Calculated properties

The (112̄0) face of rhombohedral Li2 Mo1 O4 (space group R3̄) (top layer O, then 2 O, from the bulk band edges) was studied in hybrid DFT (HSE06), where its conduction band minimum below the vacuum level equals 3.48 eV.

Within r²SCAN with HSE06 band edges, NaTa3O8 (space group Ibam) is found to have a p-type Fermi-level pinning energy relative to the valence band maximum of 1.69 eV and an n-type pinning energy below the conduction band minimum of 0.14 eV.

orthorhombic B4 O7 Sr1 (space group Pmn2₁) was studied in DFT (r2SCAN), where its calculated band-gap energy equals 8.01 eV. In the lab, B4 O7 Sr1 (Pmn21) shows an optical gap of 10.33 eV (orthorhombic Pmn21, optical absorption edge).

The (001) face of monoclinic Ag2 B2 S1 Se3 (space group C2) (top layer Ag, then Se, from the bulk band edges) was studied in DFT (r2SCAN), where its conduction band minimum below the vacuum level equals 2.95 eV.

Within r²SCAN with HSE06 band edges, the Eu(Mg) defect in beta-Mg₂V₂O₇ (site 2i at 0.07 0.29 0.58) is found to have a spectral width of the emission at T = 300 K (h⁺ capture, initial q = 0) of 0.50 eV.

C migration by the interstitial mechanism in La2O3 (space group P-3m1) (hexagonal, charge -2) was studied in DFT (r2SCAN), where its migration barrier in the (0 0 1) plane equals 1.96 eV and its activation barrier for 3D migration (upper bound) equals 2.44 eV.

The (001) face of triclinic C₃H₈Cl₅N₂NaO₂Os (space group P1̄) (top layer H, then C, H, a half-occupied layer of C, a half-occupied layer of H, a half-occupied layer of C, N, N and H) was studied in r²SCAN+rVV10, where its m_loc of the uppermost Os sites equals 0.96 μB.

Within hybrid DFT (HSE06), the Vac(In)–C(P) center in zinc-blende InP (space group F4̄3m) (remark: C_P–v_In can rearrange into a lower defect; v_In can rearrange into a lower defect) is found to have a binding energy Eb (positive = bound) for Fermi level at the conduction band minimum of -0.65 eV.

The O(N) defect in orthorhombic Ga1 In1 N2 (space group Pmc2₁) (site 2b at 0.5 0.36 0.14) was studied in r²SCAN with HSE06 band edges, where its (+/0) thermodynamic transition level above the valence band edge equals 1.57 eV and its (+/0) thermodynamic transition level below the conduction band edge equals 0.01 eV.

hexagonal Cr1 S2 (space group P6₃/mmc) was studied in r²SCAN+rVV10, where its exfoliation energy (E_exf) equals 22.1 meV/Å^2, its energy per atom required to isolate a layer from the bulk equals 62 meV/atom, its depth of the monolayer valence band maximum below the vacuum level equals 6.36 eV and its electron affinity of the monolayer equals 5.56 eV.

The Vac(Be) defect in monoclinic Be1 P2 (space group C2/c) (site 8f at 0.08 0.19 0.08, in the growth that favours it most) was studied in r²SCAN with HSE06 band edges (remark: further charges may be stable), where its defect formation energy at mid-gap equals 1.85 eV.

Within hybrid DFT (HSE06), the Si(C) defect in alpha-Mg₂C₃ (site 4g at 0.21 0.88 0) is found to have a (+/0) thermodynamic transition level above the valence band edge of 0.45 eV and a (+/0) thermodynamic transition level below the conduction band edge of 1.97 eV.

Cl on S's site in 10H-ZnS (space group P63mc) (site 2b at 1/3 2/3 0.18) was studied in hybrid DFT (HSE06), where its (+/0) thermodynamic transition level above the valence band edge equals 3.34 eV and its (+/0) thermodynamic transition level below the conduction band edge equals 0.04 eV. Experimentally, ZnS (phase not stated) has a defect level below the conduction band of 100 meV (for Cl, donor, anion site) and a defect level below the conduction band of 0.1 eV (for Cl, donor, Cl on S site).

N on O's site in AgPtO2 (space group P2/m) (site 2m at 0.27 0 0.37, in equilibrium with the phases into which the crystal would decompose) was studied in r²SCAN with HSE06 band edges (remark: further charges may be stable), where its defect formation energy at mid-gap equals 2.76 eV.

Within r²SCAN with HSE06 band edges, Li on Sr's site in Sr2ZnSi2O7 (space group P-421m) (remark: further charges may be stable) is found to have a (0/−) thermodynamic transition level above the valence band edge of 1.23 eV and a (0/−) thermodynamic transition level below the conduction band edge of 4.58 eV.

Within hybrid DFT (HSE06), the Vac(Si)–Vac(Si) center in zinc-blende SiGe (space group F4̄3m) (an ordered alloy) (remark: v_Si–v_Si(+1) can rearrange into a lower defect; v_Si–v_Si can rearrange into a lower defect) is found to have a binding energy Eb (positive = bound) for Vac(Si)⁰ + Vac(Si)⁺ ⇌ (Vac(Si)-Vac(Si))⁺ of 0.88 eV.

Within r²SCAN+rVV10, CoTeCl (space group C2/m) is found to have an energy above the hull (EAH) of 123 meV/atom, an E_coh per atom of 3.45 eV atom⁻¹, a crystallographic density Dx of 5.73 g/cc and a formation energy with SOC of -0.507 eV atom⁻¹.

Al on C's site next to O on C's site in C (space group Fd-3m) was studied in DFT (r2SCAN) (remark: Al_C–O_C(-3) may not be converged; at or just beyond a band edge in HSE06), where its (2−/3−) thermodynamic transition level above the valence band edge equals 4.82 eV.

The (001) face of tetragonal Cu3 Fe1 S4 (space group I4̄2m) (top layer a half-occupied layer of Cu, then 2 S) was studied in DFT (r2SCAN), where its out-of-plane displacement of outer copper atoms (positive away from the slab centre) equals -2.00 Å.

Within hybrid DFT (HSE06), H interstitial migration in zinc-blende ZnSe (q = +1) (remark: this method missed its lab check) is found to have a migration barrier in all three dimensions of 0.55 eV.

Within DFT (r2SCAN), the (201̄) face of monoclinic Al1 Gd2 Ge2 (space group C2/c) (top layer Gd, then Ge) is found to have a m_loc of the uppermost Gd sites of 7.19 μB.

The (001) face of tetragonal Cd1 Mg1 P4 Sn2 (space group I4̄) (top layer a half-occupied layer of CdSn, then 2 P, from the bulk band edges) was studied in hybrid DFT (HSE06), where its conduction band minimum below the vacuum level equals 3.08 eV.

Sb on Se's site in GaSe (space group C2/m) (site 4i at 0.34 0 0.32) was studied in r²SCAN+rVV10 with HSE06 band edges (remark: further charges may be stable), where its number of unpaired electrons in the 0 charge state equals 1 and its number of unpaired electrons in the -1 charge state equals 0.00.

The Naᵢ defect in triclinic Na1 O3 P1 (space group P1̄) (in the growth that favours it most) was studied in r²SCAN with HSE06 band edges (remark: further charges may be stable), where its charge-state +1 formation energy (EF at the VB maximum) equals -2.85 eV.

A random alloy of YSi0.25Co0.75 (space group Cmcm) was studied in DFT (r2SCAN), where its heat of formation equals -0.28 eV atom⁻¹.

Within DFT (r2SCAN), the (001) face of tetragonal Ir2 La1 Ti2 (space group I4/mmm) (top layer a half-occupied layer of La, then Ir) is found to have an E_vac − EF of 2.80 eV.

Within DFT (r2SCAN), monoclinic Mg2 N8 Si5 (space group Cc) is found to have an energy above the hull (EAH) of 56 meV/atom, an E_coh per atom of 5.61 eV atom⁻¹ and a crystallographic density Dx of 2.97 g/cc.

Within hybrid DFT (HSE06), the (103) face of orthorhombic Ba2 O3 Sr1 (space group Immm) (top layer O, then Ba₂SrO, from the bulk band edges) is found to have a VBM depth below vacuum of 3.95 eV.

As on Ge's site in Li2GeF6 (space group P42/mnm) was studied in r²SCAN with HSE06 band edges (remark: further charges may be stable), where its 0–0 transition energy for hole capture starting from charge state -1 equals 5.28 eV, its lattice reorganization energy λ (h⁺ capture, initial q = -1) equals 2.05 eV, its average phonon energy for hole capture in charge state -1 equals 60 meV, its lower bound to the Huang-Rhys S factor for hole capture at a centre in charge state -1 equals 34.4, its classical activation barrier to radiationless hole capture at a centre of charge -1 equals 1.27 eV and its vertical emission energy for radiative hole capture by the -1 state equals 3.23 eV.

Within DFT (r2SCAN), the (101) surface of Cu3AsSe2S2 (space group C2) (ending in Cu3AsSe2S2 over Cu3AsSe2S2) is found to have a direction-averaged surface stress (tensile positive) of 0.5 N/m.

The Sb(Sn)–Al(Sn) center in rutile SnO₂ (space group P4₂/mnm) was studied in hybrid DFT (HSE06), where its binding energy Eb (positive = bound) for Fermi level at the valence band maximum equals -0.16 eV, its binding energy Eb (positive = bound) for Fermi level in the middle of the gap equals 0.42 eV, its binding energy Eb (positive = bound) for Fermi level at the conduction band minimum equals 0.42 eV and its binding energy Eb (positive = bound) for neutral defects equals 2.51 eV.

Within DFT (r2SCAN), the (100) face of tetragonal Au3 Ge4 In1 Sr2 (space group P4̄m2) (top layer SrAu₂Ge₂, then SrAuInGe₂) is found to have an E_vac − EF of 3.91 eV.